HfPt9Ti2 (space group No. 164)
functional: vdW-DF-C09
remark: doubtful: it includes the strain energy of another functional's geometry
formation energy: -0.96 eV per atom

TiTaRuAl5 (space group P4/mmm)
functional: DFT (PBEsol)
lowest optical phonon at the zone centre (negative if imaginary): 74.86 cm⁻¹

InGaAl3P5 (space group Imm2), +0.5% biaxial strain in the (001) plane
functional: DFT (PBEsol)
remark: without LO-TO splitting
highest zone-center phonon frequency: 455 cm⁻¹

SrMg2InZn (space group I4mm)
functional: DFT-LDA
density of states within about 0.2 eV of the Fermi level: 0.609 states/eV per atom

Au4CaZn3 (space group No. 123)
functional: BEEF-vdW
formation energy: -0.33 eV per atom

HfO2 (space group Pa-3)
functional: DFT (PBEsol)
lowest optical phonon at the zone centre (negative if imaginary): -147.4 cm⁻¹

PbB2SnO6 (space group R-3), +1% uniaxial strain along [0001]
functional: PET-OMAD-S (machine-learned potential)
volume: 12.1 Å³ per atom

Ga2SeY2 (space group No. 166)
functional: r2SCAN meta-GGA
resistivity from phonons at 300 K (in the basal plane): 34.59 μΩ cm
resistivity from phonons at 300 K (along c): 27.30 μΩ cm
electron-phonon coupling constant λ: 0.214
electrons' mean free path at 300 K: 12.84 nm

Cu7Si (space group No. 225), +1% uniaxial deformation along [110]
functional: r2SCAN meta-GGA
lowest optical phonon at the zone centre (negative if imaginary): 82.76 cm⁻¹

Y2Zr2GeSi (space group P4mm)
functional: r2SCAN meta-GGA
density: 5.535 g/cm³
mean distance to the nearest neighbour: 2.957 Å
lattice constant a: 4.190 Å
lattice constant c: 7.875 Å
mean distance from the Zr site to its 8 nearest neighbours: 2.946 Å

EuGe3Pd (space group No. 107)
functional: r2SCAN meta-GGA
volume: 20.1 Å³ per atom

AlGaInN3 (space group No. 36)
functional: PET-MAD-S 1.6 (machine-learned potential)
formation energy: -0.78 eV per atom

YScInN3 (space group I4mm), +0.8% biaxial strain in the (001) plane
functional: PET-OMat-S (machine-learned potential)
volume: 13.3 Å³ per atom

AgAlS2 (space group No. 33)
functional: DFT (PBEsol)
remark: without LO-TO splitting
highest zone-center phonon frequency: 452 cm⁻¹

wulfenite (MoO4Pb)
functional: DFT-LDA
formation energy: -2.07 eV per atom
experimental value: formation enthalpy = -1052.3 kJ/mol, or -1.8177 eV/atom (wulfenite, 298 K)

CsRbAl2S4 (space group C2)
functional: PET-OMAD-S (machine-learned potential)
formation energy: -1.33 eV per atom

Hf2NSi (space group No. 71)
functional: DFT (PBEsol)
bulk modulus: 158 GPa

scheelite-type LuO4V (space group No. 88)
functional: PET-MAD-S 1.6 (machine-learned potential)
volume: 11.3 Å³ per atom
experimental value: LuO4V (I41/amd): volume = 12.80 Å³/atom (298 K, diffraction)

CCsFO3Sr (space group No. 187), (11-20) plane strained biaxially by +0.75%
functional: r²SCAN+D3(BJ)-ATM
calculated smallest direct gap: 4.891 eV

InGeSbI6 (space group P312)
functional: r2SCAN meta-GGA
volume: 43.0 Å³ per atom

B3P2Sb (space group P3m1)
functional: r2SCAN meta-GGA
lattice constant a: 3.386 Å
lattice constant c: 16.62 Å
density: 4.349 g/cm³
mean distance to the nearest neighbour: 2.011 Å

ordered YSc0.5In0.5N2 (space group No. 123), (001) plane strained biaxially by -0.5%
functional: PET-MAD-S 1.6 (machine-learned potential)
remark: without LO-TO splitting
highest zone-center phonon frequency: 486 cm⁻¹

Ba2LaTaO6 (space group R-3), +1.2% biaxial strain in the (10-10) plane
functional: B1WC
calculated smallest direct gap: 5.049 eV

Li3S4Sb (space group No. 121)
functional: DFT (PBEsol)
formation energy: -0.85 eV per atom